DFT results

According to DFT-PBE, hexagonal Ba4CdSi6 (P-6m2, no. 187) has an average volume per atom of 29.1 Å³/atom. Experimentally, AuCd3 (P63cm) has a volume of 20.38 Å³/atom (diffraction). At the DFT (r2SCAN) level, cubic AuCd3 (Pm-3m, no. 221) shows an average volume per atom of 19.7 Å³/atom. According to r2SCAN+rVV10, LiMgSiPN4 (I-4) has an average volume per atom of 9.8 Å³/atom. At the r2SCAN+rVV10 level, tetragonal TlPb2Bi (I4/mmm, no. 139) shows an average volume per atom of 30.6 Å³/atom. According to DFT (r2SCAN), tetragonal RbAgSe (P4/nmm, no. 129) has an average volume per atom of 28.3 Å³/atom. At the r2SCAN+rVV10 level, HfOBr (P4/nmm) (no spin) shows an average volume per atom of 18.0 Å³/atom. As measured, Ho6WO12 (R-3) has a volume of 13.48 Å³/atom (diffraction). At the DFT (r2SCAN) level, rhombohedral Ho6WO12 (R-3, no. 148) shows an average volume per atom of 13.2 Å³/atom. At the DFT (r2SCAN) level, cubic LuPd2Al (Fm-3m, no. 225) shows an average volume per atom of 17.1 Å³/atom. According to DFT (r2SCAN), YBe4Al4P8 (P-3m1) has an average volume per atom of 18.0 Å³/atom. At the r2SCAN+rVV10 level, BaPbSn (P-3m1) shows an average volume per atom of 36.2 Å³/atom. Experiment gives Ca2N (R-3m) a volume of 24.02 Å³/atom (298 K, diffraction). At the r2SCAN+rVV10 level, trigonal Ca2N (P-3m1, no. 164) shows an average volume per atom of 23.8 Å³/atom. Measurements on BaNi2Si2 (Cmcm) find a volume of 19.70 Å³/atom (diffraction). At the DFT (r2SCAN) level, orthorhombic BaNi2Si2 (Cmcm, no. 63) shows an average volume per atom of 19.7 Å³/atom. At the DFT (r2SCAN) level, tetragonal Ba3CaTi4O12 (P4mm, no. 99) shows an average volume per atom of 12.7 Å³/atom. At the DFT-PBE level, tetragonal YCdSn2 (P4/mmm, no. 123) shows an average volume per atom of 25.2 Å³/atom. At the hybrid DFT (HSE06) level, monoclinic Na3YIn2O6 (C2/m, no. 12) shows an average volume per atom of 12.9 Å³/atom. Experiment gives Ba2N (R-3m) a volume of 35.03 Å³/atom (293 K, diffraction). At the DFT (r2SCAN) level, trigonal Ba2N (P-3m1, no. 164) shows an average volume per atom of 35.5 Å³/atom.